Simulation summary

According to r2SCAN+rVV10, As₂Ba₂O₂Zn₃ (space group I4/mmm, tetragonal) has a volume of 18.9 Å³/atom.
At the r2SCAN+U level, KO₄V₂ (space group P2₁/m, monoclinic) shows a density of 3.58 g/cm³ and an energy above competing phases of 25 meV/atom.
At the r2SCAN level, AuC₂Cs₃N₂ (space group P3̄m1, trigonal) shows an energy of formation of -0.36 eV/atom.
At the r2SCAN level, Co₃GeSn₂ (space group P6/mmm, hexagonal) shows a density of 8.29 g/cm³, a cohesive energy of 4.01 eV/atom and a states at Fermi level of 0.464 per eV per atom.
According to PBE, La₃Ni₂Zn₆ (space group Immm, orthorhombic) has a volume of 20.4 Å³/atom.
According to r2SCAN, vaterite-type YBO3 (space group C2/c) has a density of 4.50 g/cm³, an energy above competing phases of -83 meV/atom and a cohesive energy of 7.14 eV/atom.
According to HSE06, As₂BNa₃ (space group Ibam, orthorhombic) has a theoretical band gap of 1.78 eV.
According to r2SCAN+rVV10, Mn₂SSe (space group Cmc2₁, orthorhombic) has a density of 4.07 g/cm³ and a cohesive energy of 4.11 eV/atom.
Experimentally, O4SbTa (Pnna) has a volume of 13.37 Å³/atom (diffraction). At the r2SCAN+D4 level, O₄SbTa (space group C2/c, monoclinic) shows a volume of 13.5 Å³/atom.
According to r2SCAN, Co₄Fe₁₃Ti₃ (space group I4/mcm, tetragonal) has an energy of formation of 0.17 eV/atom.
At the PBE level, AuSiU (space group P6̄m2, hexagonal) shows an energy of formation of -0.25 eV/atom.
According to r2SCAN+U, Ba₂FeO₃ (space group Pnma, orthorhombic) has a largest atomic moment of 3.21 μB, a magnetisation of 0.00 T and a lead of parallel spins over the best other order of -20 meV per magnetic atom.
At the r2SCANh level, Li5AgS3 (space group Imm2) shows a theoretical least direct gap of 3.69 eV, a density of 2.73 g/cm³ and an energy above competing phases of 13 meV/atom.
At the r2SCAN+rVV10 level, CoITe (space group Pmmn, orthorhombic) (remark: the magnetic order is undecided) shows a net moment of 0.00 μB/atom.
In experiments on PdSSe (alloy, Pbca), the band gap is 0.65 eV. According to HSE06, PdSSe (space group Pc, monoclinic) has a theoretical band gap of 1.32 eV.
According to r2SCAN+rVV10, MgZn3Te4 (space group P-43m) has an energy of formation of -0.64 eV/atom.
According to r2SCAN+rVV10, KMn₂NaO₄ (space group C2/m, monoclinic) has a largest atomic moment of 3.14 μB, a magnetisation of 0.00 T and a lead of parallel spins over the best other order of -78 meV per magnetic atom.
According to LDA, GaPdY (space group Pnma, orthorhombic) has an energy of formation of -0.95 eV/atom.
At the r2SCAN+rVV10 level, AgF₄Li (space group P2₁/c, monoclinic) shows an energy of formation of -1.90 eV/atom.
At the r2SCAN level, MnPtRhZn (space group P4mm, tetragonal) (remark: the magnetic order is undecided) shows a net moment of 0.00 μB/atom.
According to r2SCAN, Ag₂BaPbSe₄ (space group I222, orthorhombic) has a density of 6.23 g/cm³, an energy above competing phases of 68 meV/atom and a cohesive energy of 3.36 eV/atom.
Measurements on Ga2Se3 (Cc) find a band gap of 2.04 eV (β, 77 K, indirect, electroabsorption). At the QSGW level, monoclinic Ga₂Se₃ shows a theoretical band gap of 2.90 eV.
At the r2SCAN level, Mg2Ni6BH (space group Fm-3m) shows a net moment of 0.00 μB/atom.
Experiment gives In2S4Zn ((III)a layered polytype, R3m) a density of 4.38 g/cm³. At the PBE level, In₂S₄Zn (space group Cmcm, orthorhombic) shows a density of 4.80 g/cm³, an energy above competing phases of 204 meV/atom and a cohesive energy of 3.00 eV/atom.